Computed values

Within vdW-DF-cx, CaAl4O7 (C2/c) is found to have a cell length a of 12.872 Å, a lattice parameter b of 8.914 Å, a unit-cell parameter c of 5.457 Å and a unit cell parameter beta of 106.37 deg. In experiments on it, a = 12.894, b = 8.89, c = 5.449 Å (powder, X-ray diffraction, on the paper's own axes).
hashemite (barium chromate) was studied in DFT (r2SCAN), where its cell length a equals 9.109 Å. In the lab, it shows a = 9.103, b = 5.526, c = 7.337 Å (diffraction, on the paper's own axes).
YAuGe (No. 186) was studied in revPBE+D3, where its cell length a equals 4.420 Å and its unit-cell parameter c equals 7.124 Å. Measurements on YAuGe (P63mc) find a = 4.41, c = 7.309 Å (diffraction).
alpha-Bi2O3 (P21/c) was studied in B3LYP, where its cell length a equals 5.922 Å, its lattice parameter b equals 8.693 Å, its unit-cell parameter c equals 7.672 Å and its unit cell parameter beta equals 113.38 deg. In experiments on it, a = 5.849, b = 8.166, c = 7.51 Å (monoclinic alpha, P21/c setting, on the paper's own axes).
RbInS₂ (No. 15) was studied in r2SCAN0, where its cell length a equals 11.128 Å, its lattice parameter b equals 11.127 Å, its unit-cell parameter c equals 15.651 Å and its unit cell parameter beta equals 100.30 deg. When it is measured, a = 11.065, b = 11.064, c = 15.58 Å (single crystal, 153 K, single-crystal X-ray diffraction, on the paper's own axes).
α-cesium chloride was studied in RPBE, where its cell length a equals 4.385 Å. When it is measured, a = 4.11 Å (CsCl type).
Pt2Si (I4/mmm) was studied in revPBE+D3, where its cell length a equals 3.921 Å and its unit-cell parameter c equals 5.873 Å. In the lab, it shows a = 3.93, c = 5.92 Å (ZrH2 type).
cotunnite-type lead bromide was studied in optB86b-vdW, where its cell length a equals 7.995 Å, its lattice parameter b equals 4.738 Å and its unit-cell parameter c equals 9.621 Å. In the lab, it shows a = 8.068, b = 4.767, c = 9.466 Å (diffraction, on the paper's own axes).